Compound; Space group; Case; measured; Method; Remark; Result
CoPt2Cu; No. 123; -; -; SevenNet-0 (machine-learned potential); without LO-TO splitting; highest zone-center phonon 191 cm-1
ordered In0.75Al0.25As; No. 156; -; -; r²SCAN; -; volume 27.0 Å³/atom
Mg2AsSbO6; R-3; -; -; EV93; -; hole mass (harmonic mean over directions) 1.288 m_e
CsLiTeBrCl5; No. 1; -; -; PET-OMAD-S (machine-learned potential); -; volume 33.1 Å³/atom
SnZn4Se5; Imm2; +1% biaxial strain in the (001) plane; -; r²SCAN; without LO-TO splitting; highest zone-center phonon 222 cm-1
ordered Zn0.25Cd0.75S0.25Se0.5Te0.25; No. 8; +2% uniaxial strain parallel to [010]; -; r²SCAN; without LO-TO splitting; highest zone-center phonon 265 cm-1
Sn6SiS4O4; No. 216; -; -; HSE03; -; calculated band gap 0.45 eV
ordered Mg0.6Zn0.4Se0.4Te0.6; No. 160; -; -; PET-OMat-S (machine-learned potential); -; "elastic constant C44 12.98 GPa; Poisson's ratio (Hill average) 0.326; longitudinal speed of sound in a polycrystal 3.812 km/s; transverse speed of sound in a polycrystal 1.937 km/s; elastic Debye temperature 208.7 K"
Ge2Sn3Si2C; No. 38; -; -; r²SCAN; -; mean distance from Sn to its 2 nearest neighbours 2.542 Å
HfPt2Se6; No. 164; at 8 GPa; -; LDA (VWN); -; calculated band gap 0.00 eV
RuIrNiAl3; No. 99; -; -; r²SCAN; -; formation energy -0.85 eV/atom
Ca2PdAu; No. 225; -0.5% biaxial strain parallel to (110); -; WC; -; "density of states within about 0.2 eV of the Fermi level 0.466 states/eV per atom; mean Fermi velocity 6.853 10⁵ m/s"
CrAl; No. 221; -; -; GGA-PBEsol; not the ground state; volume 13.5 Å³/atom
LaPrSc2Pt4Zn2; No. 21; -; -; r²SCAN; -; magnetic moment 0.24 μB/atom
ScRuZn2; No. 139; -; -; GGA-PBEsol; -; "lowest optical phonon at the zone centre (negative if imaginary) 153.8 cm⁻¹; resistivity from phonons at 300 K (in the basal plane) 12.24 μΩ cm; resistivity from phonons at 300 K (along c) 16.57 μΩ cm; electron-phonon coupling constant λ 0.276; electrons' mean free path at 300 K 9.753 nm"
VRuAuZn; F-43m; -; -; HSE; without LO-TO splitting; highest zone-center phonon 219 cm-1
YLaRu2Sn2; No. 99; using the CaLaRu2Sn2 cell parameters; -; r²SCAN; -; resistivity at 300 K 60.0 μΩ cm
ZrNi4Sn; No. 216; -; -; r²SCAN; -; resistivity at 300 K 69.7 μΩ cm
CaMg2NSb; P4/mmm; -; -; PET-OMAD-S (machine-learned potential); -; formation energy -0.84 eV/atom
Sc2Si; No. 129; -; -; r²SCAN; -; resistivity times mean free path, ρλ (along c) 29.30 10⁻¹⁶ Ω m²
pyrite-type PbO2; -; -; PbO2 (P42/mnm): highest zone-centre phonon = 653 cm⁻¹ (Raman); r²SCAN; without LO-TO splitting; highest zone-center phonon 556 cm-1
SrAg4Sb2; No. 166; +2% uniaxial strain parallel to [11-20]; -; HSE; -; "density of states within about 0.2 eV of the Fermi level 0.087 states/eV per atom; energy relative to the unstrained cell 2.012 meV/atom; uniaxial stress, positive in tension 1.325 GPa"
ZrTiMoCu; No. 216; -; -; r²SCAN+D3(BJ)-ATM; -; volume 16.2 Å³/atom
Ti4TaV3Mn2; No. 38; +1% uniaxial strain parallel to [100]; -; r²SCAN; without LO-TO splitting; highest zone-center phonon 318 cm-1
CoAl4; I4/mmm; +2.25% shear strain between [110] and [001]; -; GGA-PBEsol; -; calculated band gap 0.00 eV
RbClF2; No. 12; -; -; PET-MAD-S 1.6+D3(BJ) (machine-learned potential); -; volume 23.0 Å³/atom
ordered Ge0.5Sn0.5S; No. 38; -; -; r²SCAN-L; -; hole mass (harmonic mean over directions) 0.183 m_e
Mg2AgZn2Hg; No. 12; +0.75% biaxial strain parallel to (001); -; HSE; without LO-TO splitting; highest zone-center phonon 240 cm-1
NbW3; P4/mmm; -; -; r²SCAN; -; "density of states within about 0.2 eV of the Fermi level 0.376 states/eV per atom; mean Fermi velocity 8.039 10⁵ m/s; Drude plasma energy (mean over directions) 7.258 eV; Drude plasma energy (in the basal plane) 7.276 eV; Drude plasma energy (along c) 7.222 eV; resistivity times mean free path, ρλ (mean over directions) 8.957 10⁻¹⁶ Ω m²"
ScPd5S; No. 123; -; -; SevenNet-l3i5 (machine-learned potential); -; formation energy -0.59 eV/atom
stannite Cu2CdSnS4; -; -; band gap = 1.29 eV (stannite, direct); r²SCAN; -; calculated smallest direct gap 0.287 eV
Pb3HgTe4; No. 6; -; -; HSE; -; calculated band gap 0.87 eV